Q: What does r2SCAN meta-GGA give for Sr3Ca (Pm-3m)?
A: The maximum local magnetic moment is 0.08 μ_B, the μ_0M_s is 0.04 T, the Fermi-level spin polarization magnitude is 13 % and the energy gain of the FM state over the most stable alternative spin configuration is 4 meV per magnetic atom.

Q: What does derived from HSE06 and from r2SCAN's bands fitted to HSE06's (with spin-orbit coupling) give for defect chalcopyrite zinc indium telluride (temperature: 300, bands: hse06, carriers: electrons, doping: 19)?
A: The theoretical fundamental gap including spin–orbit effects is 1.45 eV.
As measured, it has a band gap of 1.4 eV (roughly, a direct gap, at an unstated temperature, by optical absorption).

Q: What does r2SCAN meta-GGA give for LaNiAsO (P4/nmm)?
A: The current spin polarization P (majority minus minority) is 0.0 %, the minimum plasma energy ħω_p over all directions is 0.36 eV, the ω_p (maximum over directions) is 4.70 eV, the bulk resistivity times mean free path, ρ_0λ is 17.4 10⁻¹⁶ Ω m², the minimum ρλ over the transport axes is 11.6 10⁻¹⁶ Ω m² and the rms group velocity of electrons at the Fermi energy is 5.18 10⁵ m/s.

Task: estimate the r2SCAN, of the electrons alone, at long wavelengths result for NaMoO2(AsO4) (Pca21).
Answer: refractive index 1.819 and birefringence 0.186

Task: estimate the r2SCAN+rVV10, from the Fermi surface result for Pr2Pt8B (P-6m2).
Answer: average unscreened plasma frequency 3.41 eV

Q: What does HSE06 hybrid DFT give for Li10AuN3 (Pmmm)?
A: The theoretical band gap E_g is 0.64 eV.

Q: What does DFT-LDA give for Zr4RuPt (I422)?
A: The crystal density is 9.56 g/cc and the total DOS at the Fermi energy is 1.38 per eV per atom.

Task: estimate the r2SCAN meta-GGA result for K2UTiO6 (C2/m) (remark: without LO-TO splitting).
Answer: top zone-centre optical mode 840 1/cm